Measurements on Zn2(BO3)(OH) (P21) find a band gap of 5.33 eV (powder, 295 K, diffuse reflectance). When Zn2(BO3)(OH) (P21) is calculated with HSE06, the theoretical minimum direct band gap is 5.22 eV.